half-Heusler HfNiSn (F-43m): calculated and measured properties

Young's modulus: calculated: r2SCAN0 233 GPa; PET-OMat-S (machine-learned potential) 195.6 GPa; vdW-DF2 156 GPa; rev-vdW-DF2 199 GPa; vdW-DF-cx 209 GPa; HSE06 217 GPa; PBEsol 211 GPa; rVV10 185 GPa; PBE0 220 GPa; r²SCAN 215 GPa; optB88-vdW 192 GPa; r2SCAN+rVV10 220 GPa; LDA 222 GPa; vdW-DF3-opt2 201 GPa | experiment: 161.1 GPa (half-Heusler, polycrystal, RUS)
Density: calculated: PBEsol 10.76 g/cm³; LDA 10.98 g/cm³; r2SCANh 10.6 g/cm³; r²SCAN 10.54 g/cm³; HSE06+D3 10.99 g/cm³; r2SCAN+rVV10 10.64 g/cm³; PBE 10.3 g/cm³ | experiment: 10.5 g/cm³ (AgAsMg type, powder, X-ray density)
Lattice thermal conductivity at 300 K: calculated: PET-OMat-S (machine-learned potential) 16.33 W/(m K); PBEsol 18.66 W/(m K); PET-OMAD-S (machine-learned potential) 14.6 W/(m K); Boltzmann equation in the hybrid HSE06, by the Boltzmann equation in HSE06 18.84 W/(m K); PET-MAD-S 1.6 (machine-learned potential) 17.8 W/(m K); Boltzmann equation in r2SCAN 19.05 W/(m K); r²SCAN 19 W/(m K) | experiment: 12 W/(m K) (thermal conductivity, 300 K); 7 W/(m K) (thermal conductivity, MgAgAs type, 298 K, approximate value); 6.7 W/(m K) (thermal conductivity, 300 K)